{"compound": "MgZnSe2", "space_group": "No. 123", "method": "PET-OMAD-S (machine-learned potential)", "formation energy [eV atom⁻¹]": -0.83}
{"compound": "BaSrTi2O6", "space_group": "No. 123", "system": "(110) plane strained biaxially by -1.5%, remaining dimensions unchanged", "method": "rigid-ion Morse (force field)", "strain-induced change in total energy [meV/atom]": 7.378, "mean biaxial stress (tension positive) [GPa]": -6.562}
{"compound": "TiNbSi4", "space_group": "No. 22", "system": "ε = +1.6% along [100], all other strain components zero", "method": "DFT-PBEsol", "D(E) averaged from about 0.2 eV below to about 0.2 eV above EF [states/eV per atom]": 0.252, "strain-induced change in total energy [meV/atom]": 3.874, "tension-positive uniaxial stress [GPa]": 5.733}
{"compound": "Ni8GeSi7", "space_group": "R3", "method": "SevenNet-l3i5 (machine-learned potential)", "remark": "without LO-TO splitting", "top zone-centre optical mode [1/cm]": 364}
{"compound": "W3MoS8", "space_group": "No. 44", "system": "ε = +2% along [100], all other strain components zero", "method": "GFN1-xTB (tight binding)", "computed Eg^dir [eV]": 1.618, "experimental value": "Mo0.25W0.75S2 (alloy, P63/mmc): optical gap 1.9 eV (1 layer, reflectance contrast at room temperature)"}
{"compound": "Pb3HfNb2O9", "space_group": "No. 65", "system": "under biaxial strain of -1% in the (001) plane", "method": "PET-OMat-S (machine-learned potential)", "strain-induced change in total energy [meV/atom]": 3.123, "mean biaxial stress (tension positive) [GPa]": -3.639}
{"compound": "Ti6BSi2", "space_group": "No. 189", "system": "(0001) plane strained biaxially by +3%, remaining dimensions unchanged", "method": "DFT-PBE", "average nearest-neighbor distance [Å]": 2.546, "shortest center-to-vertex distance in the B coordination polyhedron [Å]": 2.347, "first-shell B bond distance (max.) [Å]": 2.347}
{"compound": "ScInSi2O7", "space_group": "No. 5", "system": "under biaxial strain of +2% in the (010) plane", "method": "DFT-PBEsol", "strain-induced change in total energy [meV/atom]": 7.031, "mean biaxial stress (tension positive) [GPa]": 4.985}
{"compound": "Pd5AlI2", "system": "free-standing 2D crystal, in-plane uniaxial ε = +0.75%, ⊥ shortest lattice translation", "method": "DFT-PBEsol", "lowest ω_opt(Γ) (< 0 if imaginary) [1/cm]": 59.78}
{"compound": "AlInGa2O6", "space_group": "No. 146", "system": "in the ScInGa2O6 lattice", "method": "hybrid DFT (HSE06)", "computed VBM–CBM gap [eV]": 3.70}
{"compound": "KLaTi2O6", "space_group": "No. 123", "system": "under biaxial strain of -2% in the (001) plane", "method": "DFT (LDA)", "lattice constant a [Å]": 3.842, "unit-cell parameter c [Å]": 7.592, "D_calc [g/cm³]": 5.481, "average nearest-neighbor distance [Å]": 2.048, "shortest center-to-vertex distance in the La coordination polyhedron [Å]": 2.592, "first-shell La bond distance (max.) [Å]": 2.768}
{"compound": "B2 MgLi", "space_group": "Pm-3m", "method": "DFT-PBEsol", "D_calc [g/cm³]": 1.303, "average nearest-neighbor distance [Å]": 2.957, "lattice constant a [Å]": 3.415, "mean Li-site bond distance (CN = 8) [Å]": 2.957}